[PET-OMat-S (machine-learned potential)] Ba4Pd8PN3Sb4 [I4mm]: cell volume per atom = 22 Å³/atom
[HSEsol] hafnium titanium oxide (HfTiO4) [Pc, No. 7]: theoretical E_g^dir = 4.669 eV
[PBE+D3(BJ)] In2SeS [P63mc, No. 186], two-dimensional (2D) nanosheet, 3 layers (remark: doubtful): ionization energy = 6.0 eV
[HSE06@PBE] InGaN2 [P3m1], (11-20) surface, 10.1 Å film: theoretical bandgap energy = 1.7 eV [lab value: In0.5Ga0.5N (alloy, wurtzite, P63mc): band gap = 1.75 eV (film, 295 K, optical absorption)]
[LDA] Pb2SeTe [R-3m], (11-20) surface, 4.5 Å film: theoretical bandgap energy = 1.1 eV [lab value: bulk PbSe0.5Te0.5 (alloy, Fm-3m): band gap = 0.3 eV (300 K, optical gap)]
[PET-OMat-S (machine-learned potential)] titanium chromium carbide (TiCrC2) [R-3m, No. 166], (11-20)-oriented surface, 7.3 Å film: surface energy γ = 2.5 J m-2
[PBEsol] GeSi5C5Sn [Cm, No. 8], neutral Si vacancy (V_Si) (site 2 of 5), 36-atom cell: average outward breathing displacement of the defect's nearest neighbours = 0.345 angstrom, displacement d_max of the most displaced host atom = 0.434 angstrom
[PBE] KSbSe2 [P2/c, No. 13], (001)-oriented surface, 18.8 Å film: E_vac − E_CBM = 3.8 eV
[PBEsol] tantalum niobium nitride (TaNbN) [P3m1, No. 156], (11-20)-oriented surface, 6.2 Å film: mean density of states in a window of roughly ±0.2 eV centred on E_F = 0.775 states/eV per atom
[AM05] dhcp Al (remark: doubtful): mean density of states in a window of roughly ±0.4 eV centred on E_F = 0.428 states/eV per atom
[PBEsol+D3(BJ)] MgCdCl2Br2 [Cm], sheet, 1 layer (remark: doubtful): E_vac − E_CBM = 3.7 eV
[PBEsol] magnesium zinc oxide (MgZnO2) [P3m1, No. 156], (11-20)-oriented surface, 9.8 Å film: mean nearest-neighbour (NN) spacing = 1.929 angstrom, z_max − z_min of the slab's atomic positions = 8.234 angstrom, minimum nearest-neighbour distance = 1.869 angstrom
[PBE] Bi2O2Te [I4/mmm, No. 139], (101)-oriented surface, 3.8 Å film: E_vac − E_CBM = 3.7 eV
[PBEsol] tantalum oxide (Ta2O5) [Cmmm, No. 65]: formation energy per atom = -2.9 eV/atom [lab value: Ta2O5 (phase not stated): formation enthalpy = -2100 kJ/mol (298 K)]
[PBE] yttrium scandium indium nitride (Y2ScInN4) [Cm, No. 8]: cell volume per atom = 14 Å³/atom
[HSEsol] zinc tin oxide (ZnSnO3) [P2/c, No. 13], substitutional Al on the Sn site (Al_Sn), 25% Al (remark: doubtful): cell spin magnetic moment = 0.000 Bohr magnetons, largest on-site spin moment = 0.000 Bohr magnetons